First-principles data

With r2SCAN meta-GGA, we obtain for rhombohedral CN4Nb4Zr (R3m) (under 7.5 GPa) a V/N of 10.8 A^3/atom.
With vdW-DF2, we obtain for 1T-TiTe2 (P-3m1) a V/N of 31.3 A^3/atom. As measured, it has a volume of 26.76 Å³/atom (diffraction).
With SevenNet-0 (machine-learned potential), we obtain for GdRu2Ge2 (I4/mmm) a V/N of 18.3 A^3/atom.
With PET-OMat-S (machine-learned potential), we obtain for hexagonal AlNW2 (P63/mmc) (-2% equibiaxial strain in (11-20)) a V/N of 12.7 A^3/atom.